1. Li6TeO6 in #148: PBE ΔEf -1.7 eV per atom
2. PaTi2 in #166: optB86b-vdW net magnetic moment μ 0.0 Bohr magnetons per atom
3. TlSbSe2 in #2: r2SCAN+rVV10 shear modulus G 11.2 GPa, Young modulus 29.4 GPa
4. Rb2PoI6 in #87: DD-RSH-CAM with spin-orbit coupling calculated DD-RSH-CAM minimum direct gap minus fundamental gap 0.19 eV
5. CuAlCl4 in P-42c: HSE06 calculated electronic band gap 4.5 eV [measured: optical gap 4.39 eV (powder, diffuse reflectance)]
6. TlCuThSe3 in #63: r²SCAN density ρ 7.33 g/cc, E_hull (compound itself excluded from the hull) -36 meV atom⁻¹, cohesive energy per atom 4.49 eV per atom
7. Pd2Pb13Bi2 in #139: r²SCAN density ρ 11.09 g/cc, E_hull (compound itself excluded from the hull) 43 meV atom⁻¹, cohesive energy per atom 2.95 eV per atom, D(EF) 0.53 per eV per atom
8. PbBiO2F in #6: HSE06 calculated direct band gap 3.28 eV
9. CsAuF4 in #140: r2SCAN+rVV10 ΔEf -2.0 eV per atom
10. CdCl2-type CdBr2 in R-3m: HSE06 calculated direct band gap 4.21 eV [measured: band gap 4.5 eV]
11. (S6)2(SCl3)(AsCl6) in #146: r2SCAN+D4 ΔEf -0.2 eV per atom
12. Ra2BiCoO6 in Cm: r2SCAN+U (remark: the magnetic order is undecided) net magnetic moment μ 0.0 Bohr magnetons per atom
13. WRu3Ga2 in P-3m1: r²SCAN Fermi-level density of states normalized to its average on the emptier side 0.33, average density of states on the emptier side 0.45 per eV per atom
14. SrMg2N2 in #164: r²SCAN ΔEf -0.9 eV per atom
15. LiPdGa2 in #225: PBE ΔEf -0.5 eV per atom
16. Eu2SiSe4 in #4: PBEsol non-f band gap (PBEsol, valence from the Hubbard-I limit) 2.1 eV
17. Co4MnSe4 in R3m: r²SCAN ΔEf -0.3 eV per atom
18. KCoH8 in #119: r²SCAN net magnetic moment μ 0.0 Bohr magnetons per atom
19. LuFe2Si2 in #139, treated as non-magnetic: r²SCAN ΔEf -0.5 eV per atom
20. CoFeO3 in #161: PBE+U net magnetic moment μ 0.0 Bohr magnetons per atom
21. AcPt2Al3 in #12: r²SCAN mean atomic volume 20 Å³/atom
22. BeNiF5 in #1: r2SCAN+U net magnetic moment μ 0.1 Bohr magnetons per atom
23. MnTlP in #129: r2SCAN+rVV10 ΔEf -0.3 eV per atom
24. Nb2FeCoB2 in #26, treated as non-magnetic: r²SCAN calculated electronic band gap 0.0 eV